DFT results

PET-OMAD-S (machine-learned potential) predicts that BN (space group F-43m) (-1% biaxial strain in the (111) plane) has an average volume per atom of 5.8 Å³ per atom. When unstrained BN (F-43m) is measured, the volume is 5.91 Å³/atom (diffraction).